- MgBi4O8 [P-1], +2% equibiaxial strain in (001): r²SCAN+D3(BJ)-ATM computed bandgap energy 0.98 eV
- BaMg2Si2 [I4/mmm]: SCAN+rVV10 computed bandgap energy 0.00 eV
- Ba2AgSbO6 [I4/m]: r²SCAN+rVV10 computed bandgap energy 1.15 eV
- NiAs-type AlAs: SCAN computed bandgap energy 0.00 eV [measured: AlAs (zincblende, F-43m): band gap 2.13 eV (300 K)]
- Ta2SiC [P63/mmc]: PBEsol computed bandgap energy 0.00 eV
- Y2LuAlO6 [R-3], -1% equibiaxial strain in (10-10): r2SCAN computed bandgap energy 4.69 eV
- Ag2LaYSe4 [P2/m]: LDA (VWN) computed bandgap energy 1.40 eV
- Na3TaS4 [I-42m]: AM05 computed bandgap energy 2.78 eV
- VPb2I6 [C2/m], at the lattice parameters of VSn2I6: rVV10 computed bandgap energy 1.04 eV
- RuGeSi [P-62m]: HSE06 computed bandgap energy 0.00 eV
- BaCN2 [R-3m], +1% biaxial strain in the (0001) plane: GW (G0W0@r²SCAN) computed bandgap energy 4.58 eV
- Cd5S3Te2 [I-4m2]: rev-vdW-DF2 computed bandgap energy 0.30 eV [measured: CdS0.6Te0.4 (alloy): optical gap 1.54 eV (film, direct allowed transition, Tauc plot)]
- LaGaSe2 [P21]: HISS+SOC computed bandgap energy 1.27 eV
- MgZr2Rh [P4mm], +0.5% strain applied along the [110] axis: LAK computed bandgap energy 0.00 eV
- In3GaP4 [Pmm2]: r2SCAN computed bandgap energy 1.18 eV [measured: In0.75Ga0.25P (P63mc): band gap 1.6 eV (nanostructure, 10 K, photoluminescence assigned to band-to-band emission)]
- MgAg2SnSe4 [I-4]: GW (G0W0@r²SCAN) computed bandgap energy 1.31 eV